Calculated properties

* Al1 Ga1 N4 Sc2 (R3m): DFT-LDA computed direct band gap 1.314 eV
* ZrTiCu2 (Cm), +1% uniaxial strain along [001], other dimensions held: MACE-MPA-0 (machine-learned potential) energy relative to the unstrained structure 0.696 meV atom⁻¹, axial stress under uniaxial loading (tensile positive) 1.370 GPa
* Hf3 S5 Se1, two-dimensional (2D) nanosheet, under an in-plane biaxial strain of +0.75%: RPBE electron effective mass 0.47 m_e
* CdI2-type hafnium diselenide: rev-vdW-DF2 (remark: without LO-TO splitting) highest phonon wavenumber at q = 0 (without LO–TO splitting) 215 1/cm
* Se3 Sn1 Sr1 (P6$_3$mc): PBEsol+D3(BJ) (remark: doubtful: it includes the strain energy of another functional's geometry) ΔH$_f$ -0.8 eV atom⁻¹
* half-Heusler TiPtGe (F$\bar{4}$3m), (111) plane strained biaxially by -1%: PET-MAD-S 1.6 (machine-learned potential) lowest optical phonon frequency at Γ (imaginary shown as negative) 207.4 1/cm
* C1 Ge3 Sn4 (Amm2): DFT (PBE) ΔH$_f$ 0.4 eV atom⁻¹
* ε-InSe (P-6m2), +2% biaxial strain in the (0001) plane: PBEsol+D3 computed E$_g$ 0.0 eV [observed: unstrained InSe (P-6m2): band gap = 1.31 eV (4 K, near-band-edge photoluminescence peak)]
* gallium phosphide (GaP) (F$\bar{4}$3m), in the unit cell of InP: GFN1-xTB (tight binding) G$_{VRH}$ 28.17 GPa, Young's modulus (Voigt–Reuss–Hill average) 64.23 GPa, elastic stiffness coefficient c$_{11}$ 62.92 GPa, elastic stiffness coefficient c$_{12}$ 13.14 GPa, elastic stiffness coefficient c$_{44}$ 30.59 GPa, Hill-averaged Poisson ratio 0.140 [observed: unstrained GaP (zincblende, F-43m): shear modulus = 58 GPa (isotropic polycrystal average), Young's modulus = 142.9 GPa (isotropic polycrystal average), Poisson's ratio = 0.307]
* Cu2 Rh1 Ta1 (P4/mmm): BLYP density of states N(E) averaged over approximately E$_F$ ± 0.2 eV 1.057 states/eV per atom, average v$_F$ 2.891 10⁵ m/s
* Ga2 Li1 Ni1 (Fm$\bar{3}$m): SevenNet-l3i5 (machine-learned potential) (remark: without LO-TO splitting) highest phonon wavenumber at q = 0 (without LO–TO splitting) 406 1/cm
* WSnS3Se (P3m1), -2% biaxial strain in the (0001) plane: PBE+D3(BJ) mean atomic volume 20 Å^3/atom
* Ag2 In1 Sn1 (P$\bar{6}$m2), under uniaxial strain of +0.75% in the [0001] direction: DFT (PBEsol) (remark: doubtful) average v$_F$ 9.423 10⁵ m/s
* Al2 La1 Lu1 O6 (R32): DFT-LDA hole effective mass m$_h$* harmonically averaged over directions 0.925 m_e
* ordered Sc$_{0.5}$In$_{0.5}$N (R$\bar{3}$m), (0001) plane strained biaxially by +1%: DFT (PBE) unit-cell parameter a 3.319 Å, c-axis lattice parameter 15.68 Å, volumetric mass density 6.254 g/cc, mean nearest-neighbor separation 2.300 Å, shortest center-to-vertex distance in the In coordination polyhedron 2.360 Å, largest In–ligand distance in the first coordination shell 2.360 Å
* AgCu2Sn (R-3m): LAK (remark: doubtful: it includes the strain energy of another functional's geometry) ΔH$_f$ 0.2 eV atom⁻¹
* Cu1 Ni1 (P$\bar{6}$m2): DFT-LDA ΔH$_f$ 0.0 eV atom⁻¹
* MoTeSe, sheet: DFT (r2SCAN) (remark: without LO-TO splitting) highest phonon wavenumber at q = 0 (without LO–TO splitting) 325 1/cm
* Pb1 Se1 Sn1 Te1 (P1): PET-OMAD-S (machine-learned potential) mean atomic volume 30 Å^3/atom
* ordered GaP$_{0.2}$As$_{0.8}$ (Cm): PET-OMat-S+D3(BJ) (machine-learned potential) (remark: without LO-TO splitting) highest phonon wavenumber at q = 0 (without LO–TO splitting) 351 1/cm
* Cd1 S2 Se2 Zn3 (R3m), +2.4% equibiaxial strain in (11$\bar{2}$0), other strain components zero: r2SCAN+D3(BJ) energy relative to the unstrained structure 12.30 meV atom⁻¹, average in-plane normal stress (+ tensile, − compressive) 3.520 GPa
* ordered Sn$_{0.25}$Ge$_{0.75}$O$_2$ (Cmmm), under uniaxial strain of -3% in the [001] direction: DFT (PBE) largest Sn–ligand distance in the first coordination shell 2.097 Å, strain averaged over the two transverse directions 1.149 %
* WBiI (P-6m2): rev-vdW-DF2 mean atomic volume 25 Å^3/atom
* Co1 Fe1 Ni1 (I4mm): DFT (PBE) unit-cell parameter a 2.492 Å, c-axis lattice parameter 10.85 Å, volumetric mass density 8.553 g/cc, mean nearest-neighbor separation 2.486 Å
* PdSn (Pnma): TPSS computed E$_g$ 0.0 eV [observed: band gap = 0 eV (B31, a metal, no gap)]
* Ba1 O6 Pb1 Sn2 (Amm2), (100) plane strained biaxially by -4.5%: GW (G₀W₀@PBE) computed direct band gap 3.928 eV
* B2 Co1 Pt1 (I$\bar{4}$m2): PET-OMat-S (machine-learned potential) bulk elastic modulus 280 GPa
* ordered Si$_{0.5}$Ge$_{0.5}$ (Imm2): GFN1-xTB (tight binding) lowest optical phonon frequency at Γ (imaginary shown as negative) 73.31 1/cm
* LiCuCl2 (Pmn21): DFT (PBEsol) mean atomic volume 19 Å^3/atom
* cesium germanium chloride (CsGeCl$_3$) (R3m): DFT-LDA mean atomic volume 27 Å^3/atom
* Sb2AsPO10 (C2), -0.75% uniaxial strain along [001]: DFT (PBE) computed direct band gap 2.200 eV
* Co1 Fe2 Ni1 (P4/mmm): revTPSS (remark: doubtful) average v$_F$ 2.552 10⁵ m/s